Crystal, Space group, Case, Method, Remark, Result, experiment
Mg2GaSbN4, Pmn21, -, HSE06, -, lattice parameter along the a axis 6.545 Å; b-axis length 5.866 Å; cell parameter along the c axis 5.330 Å; density 4.806 g/cm3; average nearest-neighbor distance 1.986 Å, -
GdAsSO2, Cm, -, SevenNet-l3i5 (machine-learned potential), -, enthalpy of formation -1.85 eV atom⁻¹, -
CrPt3, P63/mmc, ↑↑↓↓, LDA, -, net magnetization 0.00 μB/atom, "CrPt3 (Cu3Au type, Pm-3m): saturation moment per atom 0.545 μB (0 K, ordered state)"
CeYAu4In2, P4/mmm, -, SOGGA11, "doubtful: the run may have ended in a false, metastable or unconverged electronic or spin state", density of states within about 0.2 eV of the Fermi energy 1.051 states/eV per atom; highest spin magnetic moment among all atomic sites 0.000 Bohr magnetons, -
Li2HgBr4, Aem2, -, mBEEF, doubtful: it includes the strain energy of another functional's geometry, total-energy difference E − E(ordered I-42m) 15.43 meV atom⁻¹, -
CuCoSnSe4, Imma, +1% isotropic strain within the (001) plane, PBEsol+DMFT, -, largest lasting magnetic moment of any d shell in the paramagnetic regime 0.153 Bohr magnetons; largest instantaneous d-electron local moment 1.340 Bohr magnetons, -
ScY2AlGaN5, Cm, -, r2SCAN, -, enthalpy of formation -1.41 eV atom⁻¹, -
TiW, Cmmm, -, r2SCAN-L, doubtful: it includes the strain energy of another functional's geometry, total-energy difference E − E(ordered Fd-3m) 20.86 meV atom⁻¹, -
beta-Y2NCl3, -, "ε_[010] = -1.2%, uniaxial", PBEsol, -, atomic volume 22.1 Å3/atom, unstrained Y2NCl3 (C2/m): volume 21.86 Å³/atom (diffraction)
Xe, Im-3m, -, HSE06+D3, -, atomic volume 72.8 Å3/atom, -
Co3Ga, Pm-3m, +1% isotropic strain within the (001) plane, PBEsol+SOC, -, density of states within about 0.2 eV of the Fermi energy 1.601 states/eV per atom; highest spin magnetic moment among all atomic sites 1.400 Bohr magnetons; maximum absolute local orbital moment 0.106 Bohr magnetons, -
InGa3BAs5, R3m, under 8 GPa, r2SCAN, -, density of states within about 0.2 eV of the Fermi energy 0.024 states/eV per atom, -
ZnZrF6, R-3, -, HSE06, -, theoretical minimum direct band gap 8.795 eV, -
Te2O3F2, P-1, +1.2% uniaxial strain along [100], r2SCAN+D3(BJ), -, maximum first-shell Te–neighbour separation r_max 2.461 Å; average lateral strain -0.306 %, -
SiO2, P6322, "ε_[11-20] = -1.6%, uniaxial", Vashishta (force field), -, total energy per atom referenced to zero strain 0.654 meV atom⁻¹; axial stress under uniaxial loading (tensile positive) -0.839 GPa, -
SrTiO3, I4/m, -1% isotropic strain within the (001) plane, PBEsol, -, lattice parameter along the a axis 12.09 Å; cell parameter along the c axis 3.740 Å; density 4.460 g/cm3; average nearest-neighbor distance 1.933 Å; min. Ti–1NN distance 1.791 Å; maximum first-shell Ti–neighbour separation r_max 1.940 Å, "unstrained SrTiO3 (perovskite, Pm-3m): density 5.12 g/cm³ (from unit-cell volume)"
Sc4NiIn3, P4/mmm, spins antiparallel between neighbouring (100) planes, PBEsol, -, density of states within about 0.4 eV of the Fermi energy 0.791 states/eV per atom; highest spin magnetic moment among all atomic sites 0.000 Bohr magnetons; total energy relative to the FM-initialised calculation -9.89 meV per Ni atom, -
NiPt3, P4/nmm, -, PBEsol, -, density of states within about 0.2 eV of the Fermi energy 1.679 states/eV per atom; spin polarization around the Fermi energy -14.85 %; highest spin magnetic moment among all atomic sites 0.592 Bohr magnetons, -
Cu2Se3, Immm, -, r2SCAN, -, enthalpy of formation 0.05 eV atom⁻¹, -
Zr2MnCu, P4/mmm, P4/mmm order with 33% unlike pairs, r2SCAN-L, -, density of states within about 0.4 eV of the Fermi energy 0.869 states/eV per atom, -
Nb6MoPd, I4/mmm, -, SOGGA, doubtful: it includes the strain energy of another functional's geometry, enthalpy of formation -0.08 eV atom⁻¹, -
TiTaIrNi5, Pmm2, -, r2SCAN, -, enthalpy of formation -0.45 eV atom⁻¹, -
RbNaGeF6, P312, -, PBEsol, -, modulus of rigidity (Hill average) 10.50 GPa; Young's modulus (Voigt–Reuss–Hill average) 27.56 GPa; second-order elastic constant C11 45.04 GPa; second-order elastic constant C12 24.53 GPa; second-order elastic constant C13 15.86 GPa, -
Mo2ReS3Se3, Cm, -, HSE06+D3(BJ), -, density of states within about 0.2 eV of the Fermi energy 0.267 states/eV per atom, -
GaNbO4, Pnc2, -, PBEsol, -, bulk modulus B 189 GPa, -
beta-NaFeO2-type MgSiN2, -, "ε_[001] = +0.8%, uniaxial", DD-RSH-CAM, -, theoretical minimum direct band gap 6.800 eV, "MgSiN2 (Pna21): smallest direct gap 6.35 eV (film, optical transmittance)"
In2GeSTe2, P3m1, -, HSE06, -, atomic volume 27.5 Å3/atom, -
GeP2, Pa-3, -, PBEsol, -, spectral reflectance at 589 nm 52.70 %; refractive index at a wavelength of 589 nm 3.960; imaginary refractive index (589 nm) 2.981; refractive index at a wavelength of 193 nm 1.092; imaginary refractive index (193 nm) 3.007, -
C6H6N2O4S, Cc, -, HSE06+D3, doubtful, hole conductivity effective mass (directional harmonic mean) 2.934 m0, -
antiperovskite FeCo3N, -, "ε_[110] = +1.2%, uniaxial", PET-OMat-S (machine-learned potential), -, total energy per atom referenced to zero strain 0.792 meV atom⁻¹; axial stress under uniaxial loading (tensile positive) 2.135 GPa, -
Na2TlPTe4, I-42m, -, HSE06, -, conduction-band effective mass 0.85 m0, -
cubic antiperovskite Sr3SnO, -, shear strain of +3% between the [110] and [001] directions, r2SCAN, -, total energy per atom referenced to zero strain 3.246 meV atom⁻¹; τ 1.259 GPa, -